DFT results

Within HSE03, a (001)-oriented slab of VPd (approx. thickness 12 Å, Ag instead of the outermost Pd) is found to have a computed VBM–CBM gap of 0.00 eV.
Experimentally, SnTiO3 (R-3) has a band gap of 1.82 eV (powder, diffuse reflectance). Within HISS, ilmenite-type SnTiO3 is found to have a computed VBM–CBM gap of 2.16 eV.
Y2ScZn (P4mm) was studied in HISS, where its computed VBM–CBM gap equals 0.00 eV.
Within r2SCAN, IrRh2Ni2Al5 (110) (P4/mmm) (slab thickness = 6.2 Å) is found to have a computed VBM–CBM gap of 0.00 eV.
Within r2SCAN, Sr2MgSb2 (Cmc21) is found to have a computed VBM–CBM gap of 1.27 eV.
Lu2SnTe (I-42d) was studied in HSE06, where its computed VBM–CBM gap equals 0.78 eV.
Within r2SCAN+SOC, Au3Cu2In (Cmmm) is found to have a computed VBM–CBM gap of 0.00 eV.
Within HSEsol, AuZn5 (100) (P2_1/m) (slab thickness = 7.7 Å) is found to have a computed VBM–CBM gap of 0.00 eV.
Within HSE06, Sc3GaAl2N6 (Cm) is found to have a computed VBM–CBM gap of 3.98 eV.
Within GW (G0W0 from r2SCAN), ZrMo2O8 (zirconium(IV) molybdate) (C2/m) is found to have a computed VBM–CBM gap of 4.59 eV.
Y3AlSe2 (Immm) was studied in BLYP, where its computed VBM–CBM gap equals 0.00 eV.
Hf3NbCN2 (100) (Imm2) (slab thickness = 11.1 Å) was studied in HSE06, where its computed VBM–CBM gap equals 0.00 eV.
A two-dimensional (2D) nanosheet of MnCoS2 (P-4m2) (2 monolayers) was studied in TM, where its computed VBM–CBM gap equals 0.00 eV.
Mg2NiAg (Fm-3m) was studied in LDA, where its computed VBM–CBM gap equals 0.00 eV.
Ca4TeSF4 (Cmmm) was studied in PBEsol (remark: doubtful: it relaxed to a cell whose proportions differ from the given one's by over 8%), where its computed VBM–CBM gap equals 2.38 eV.
Within PBEsol+DMFT, Ti5V3C2N2 (Cm) is found to have a computed VBM–CBM gap of 0.00 eV.
Within HSE06, SrAu6Ge (11-20) (R-3m) (slab thickness = 13.7 Å) is found to have a computed VBM–CBM gap of 0.00 eV.
PdZn3 (100) (I4/mmm) (slab thickness = 9.2 Å) was studied in LDA, where its computed VBM–CBM gap equals 0.00 eV.
Within PBEsol, Rh3Pt (100) (I4/mmm) (slab thickness = 5.7 Å) is found to have a computed VBM–CBM gap of 0.00 eV.
A (0001)-oriented slab of CoNi3Cu2 (approx. thickness 12 Å, Pd instead of the outermost Ni) was studied in HSE06, where its computed VBM–CBM gap equals 0.00 eV.
La3Pt2NiZnSn2 (Amm2) was studied in HSEsol, where its computed VBM–CBM gap equals 0.00 eV.
Within r2SCAN, LaNiRuGe2 (100) (I-4m2) (slab thickness = 6.1 Å) is found to have a computed VBM–CBM gap of 0.00 eV.
Within MS1, a (100)-oriented slab of Ir8Rh (~8 Å slab cut parallel to the {110} planes of the cubic parent structure) is found to have a computed VBM–CBM gap of 0.00 eV.
TiPt2Al (P4/mmm) was studied in HISS+SOC, where its computed VBM–CBM gap equals 0.00 eV.